DFT results

compound  symmetry  theory  remark  V/N [A^3/atom]  lab value
MnNi3  R-3m  r2SCAN meta-GGA  doubtful  11  MnNi3 (Pm-3m): volume = 11.60 Å³/atom (diffraction)
magnesium orthovanadate  R-3m  r2SCAN meta-GGA  -  11  -
VIrCuGa  F-43m  r2SCAN meta-GGA  -  13  -
Au2Ga2Sn  P63/mmc  GGA-PBEsol  -  20  -
GdPd2Si3  P6/mmm  r2SCAN meta-GGA  -  16  -
Bi6Se4S2Te3  Cm  rev-vdW-DF2  -  30  -
AuSnSb  F-43m  HISS  -  26  -
Ba4Cu4Co2O4SeS3  Amm2  r2SCAN meta-GGA  doubtful  18  -
CaLa2Ni4Ga2  C2/m  GGA-PBEsol  -  19  -
SbH4I  P4/nmm  HSE06+D3  -  18  -
Nb4ReMo  P2/m  GGA-PBEsol  -  17  -
IrPtGe4  I41/amd  GGA-PBEsol  -  17  -
MgCd2ZnSe4  P3m1  r2SCAN meta-GGA  -  27  -
Ra2Sr4NiPdO10  C2/m  GGA-PBEsol  -  15  -
Hf2N2O  I4/mmm  r2SCAN meta-GGA  -  17  -
Hf4SSe6Te  Cm  HSE06+D3  -  26  -
Zn2NF  Fddd  GGA-PBEsol  doubtful: it relaxed to a cell whose proportions differ from the given one's by over 8%  11  -
Bi3Sb3S2Te7  P1  r²SCAN+D3(BJ)  -  32  -
Fe3Ge  Fm-3m  SevenNet-0 (machine-learned potential)  -  12  Fe3Ge (P63/mmc): volume = 12.21 Å³/atom (diffraction)
V3Pd6Cu2Ag  Cmmm  GGA-PBEsol  -  14  -
Ta3V2C5  C2/m  PET-OMAD-S (machine-learned potential)  -  10  -
VRu3  Cmcm  PET-OMAD-S (machine-learned potential)  -  13  -
Y4TeS3  Cmmm  GGA-PBEsol  -  22  -
MoRuNiSi3  R3m  GGA-PBEsol  -  14  -